Simulation summary

Within AM05, WMnFeGa [P-42m] is found to have a formation energy per atom of -0.14 eV atom⁻¹.
AlBN2 [Aem2] was studied in r2SCAN+rVV10, where its formation energy per atom equals -1.19 eV atom⁻¹.
Within DFT-r2SCAN, In3Sc4N7 [I4mm] is found to have a formation energy per atom of -1.21 eV atom⁻¹.
Within PET-OMat-S (machine-learned potential), In2Cr2C [P63/mmc] is found to have a formation energy per atom of 0.03 eV atom⁻¹.
Within BEEF-vdW, InIrPdCa2 [Pmmn] (ordered Pmmn structure with 0% unlike-atom pairs) (remark: doubtful: it includes the strain energy of another functional's geometry) is found to have a formation energy per atom of -0.58 eV atom⁻¹.
Within DFT (LDA), Ta2NbGe3C6 [P3m1] (remark: doubtful: it includes the strain energy of another functional's geometry) is found to have a formation energy per atom of 0.37 eV atom⁻¹.
Within MS-B86bl, C6H2I4 [P21/c] (remark: doubtful: it includes the strain energy of another functional's geometry) is found to have a formation energy per atom of 0.24 eV atom⁻¹.
Within DFT-r2SCAN, Sn2SrRb2Te4 [C2/m] is found to have a formation energy per atom of -1.04 eV atom⁻¹.
Mn23B2C4 [Imm2] was studied in DFT-PBE, where its formation energy per atom equals -0.13 eV atom⁻¹.
SbGaO3 [Pm-3m] was studied in mBEEF, where its formation energy per atom equals -1.22 eV atom⁻¹.
Within DFT-r2SCAN, AlGa4In3Sb8 [Pm] is found to have a formation energy per atom of -0.21 eV atom⁻¹.
In the lab, Cu3AsS4 (Pmn21) shows a formation enthalpy of -172.2 kJ/mol (powder, 298 K, EMF). Within DFT-HSE06, Cu3AsS4 [Pc] (remark: doubtful: it includes the strain energy of another functional's geometry) is found to have a formation energy per atom of -0.13 eV atom⁻¹.
Within DFT-HSE06, AlAg7 [Pmmm] (remark: doubtful: it includes the strain energy of another functional's geometry) is found to have a formation energy per atom of -0.02 eV atom⁻¹.
Within DFT-PBEsol, CuCoTa2 [I4/mmm] is found to have a formation energy per atom of 0.01 eV atom⁻¹.
In experiments on CdTiO3 (R-3), the formation enthalpy is -1231 kJ/mol, or -2.551 eV/atom (298 K, Barin's thermochemical tables). ilmenite cadmium titanium oxide [R-3] was studied in DFT-PBEsol, where its formation energy per atom equals -2.37 eV atom⁻¹.
TaTi5 [Amm2] was studied in DFT-r2SCAN, where its formation energy per atom equals 0.06 eV atom⁻¹.